First-principles data

According to evGW0@PBEsol, Sb substituting for Ga in β-GaS (space group P63/mmc) (1 in 16) has a computed largest energy gap near the Fermi level of 1.557 eV and a computed highest occupied to lowest unoccupied eigenvalue gap of 1.557 eV. Experiment gives undoped GaS (P63/mmc) a band gap of 2.5 eV.
At the evGW0@r²SCAN level, Sn$_8$GeSi$_7$ (space group #81) shows a computed largest energy gap near the Fermi level of 0.433 eV and a computed highest occupied to lowest unoccupied eigenvalue gap of 0.433 eV.
According to r²SCAN+D3(BJ), the gallium aluminum arsenide Ga$_4$AlAs$_5$ (space group #82) has a computed largest energy gap near the Fermi level of 1.353 eV and a computed highest occupied to lowest unoccupied eigenvalue gap of 1.353 eV. As measured, Al0.2Ga0.8As (alloy, F-43m) has a band gap of 1.7 eV (film, host layers of quantum well solar cell).
According to HSE06, Cr-site vanadium in K$_2$Cr$_2$O$_7$ (potassium bichromate) (space group #15) (1 in every 8 substituted) has a computed largest energy gap near the Fermi level of 2.603 eV, a computed highest occupied to lowest unoccupied eigenvalue gap of 2.603 eV, a net μ$_{spin}$ per cell of 1 μ_B and a largest atomic spin magnetic moment of 0.772 μ_B.
According to HSE06, cubic antiperovskite Ca3GeO (space group Pm-3m) has a computed largest energy gap near the Fermi level of 0.494 eV and a computed highest occupied to lowest unoccupied eigenvalue gap of 0.494 eV. In the lab, Ca3GeO (Imma) shows a band gap of 0.8 eV (powder, diffuse reflectance).
At the HSE06 level, a neutral In vacancy (next to 4 As) in In8PAs6Sb (space group Fmm2) (32-atom cell) shows a computed largest energy gap near the Fermi level of 0.456 eV and a computed highest occupied to lowest unoccupied eigenvalue gap of 0.000 eV.
According to HSE06, Si$_8$Ge$_3$Sn$_5$ (space group #1) has a computed largest energy gap near the Fermi level of 0.655 eV and a computed highest occupied to lowest unoccupied eigenvalue gap of 0.655 eV.
According to PBEsol, S-site As (As$_{\mathrm{S}}$) (site 2 of 2) in a sheet of Mo$_2$S$_2$SeTe (12.5% As substitution) (remark: doubtful: the moment doesn't fit the electron count, so bands are partly filled on this k-mesh) has a computed largest energy gap near the Fermi level of 1.334 eV and a computed highest occupied to lowest unoccupied eigenvalue gap of 0.000 eV.
According to r²SCAN+rVV10, P-site Sb (Sb$_{\mathrm{P}}$) in Fe$_2$P$_2$O$_7$ (ferrous pyrophosphate) (space group #12) (1 in every 6 substituted) (remark: doubtful: the run may have ended in a false, metastable or unconverged electronic or spin state) has a computed largest energy gap near the Fermi level of 0.720 eV and a computed highest occupied to lowest unoccupied eigenvalue gap of 0.337 eV.
According to r²SCANh, Ba-site Na (Na$_{\mathrm{Ba}}$) (site 2 of 2) in BaTiO$_3$ (BTO) (space group #20) (1 in every 6 substituted) (remark: doubtful) has a computed largest energy gap near the Fermi level of 1.579 eV. Experimentally, undoped BaTiO3 (tetragonal, P4mm) has a band gap of 3.3 eV.
According to r²SCAN+rVV10, the lanthanum nickel oxide La$_2$Ni$_2$O$_5$ (space group #15) has a computed largest energy gap near the Fermi level of 0.625 eV and a computed highest occupied to lowest unoccupied eigenvalue gap of 0.625 eV.
At the HISS level, Hf-site Te (Te$_{\mathrm{Hf}}$) in cotunnite hafnia (1 in every 8 substituted) shows a computed largest energy gap near the Fermi level of 4.883 eV and a computed highest occupied to lowest unoccupied eigenvalue gap of 4.883 eV. Experiment gives undoped HfO2 (monoclinic, P21/c) a band gap of 5.8 eV.
At the HSE06 level, Hf-site Y (Y$_{\mathrm{Hf}}$) in a sheet of Hf$_3$S$_4$Se$_2$ (1 in every 12 substituted) (remark: doubtful: the k-mesh, or the interpolation on it, may be too coarse) shows a computed largest energy gap near the Fermi level of 1.763 eV.
According to r²SCAN+D3(BJ)-ATM, a neutral Sb-on-Mg antisite (Sb$_{\mathrm{Mg}}$) in rubidium magnesium antimonide RbMgSb (space group #129) (48-atom host supercell) has a computed largest energy gap near the Fermi level of 1.038 eV and a computed highest occupied to lowest unoccupied eigenvalue gap of 0.000 eV.
According to HSE06, O-site S (S$_{\mathrm{O}}$) in calcium copper oxide CaCu$_3$O$_4$ (space group #65) (12.5% S substitution) (remark: doubtful: a hybrid seldom loses a moment, so this one has probably kept a false state from its start) has a computed largest energy gap near the Fermi level of 1.839 eV, a computed highest occupied to lowest unoccupied eigenvalue gap of 1.839 eV, a net μ$_{spin}$ per cell of 0.000 μ_B and a largest atomic spin magnetic moment of 0.672 μ_B.
According to GW (G0W0@r²SCAN), SnSiO$_4$ (space group #65) has a computed largest energy gap near the Fermi level of 4.661 eV and a computed highest occupied to lowest unoccupied eigenvalue gap of 4.661 eV.